First-principles data

PBEsol gives rhombohedral Rh2O3 (#167) an a of 5.109 Å and a unit cell dimension c of 13.820 Å. In experiments on it, a = 5.11, c = 13.83 Å (D5_1 type (corundum)).
HSE06+D3 gives cubic Er2CdS4 (#227) an a of 11.022 Å. In the lab, it shows a = 11.118 Å (X-ray powder diffraction).
B3LYP predicts that cubic ZrTe3O8 (#206) has an a of 11.662 Å. In the lab, it shows a = 11.308 Å (293 K, diffraction).
PBE+D3 predicts that monoclinic Tl3CuNb2Se12 (#14) (remark: D3 may have made this false) has an a of 9.570 Å, a lattice parameter b of 13.286 Å, a unit cell dimension c of 16.990 Å and a β angle of 118.20 deg.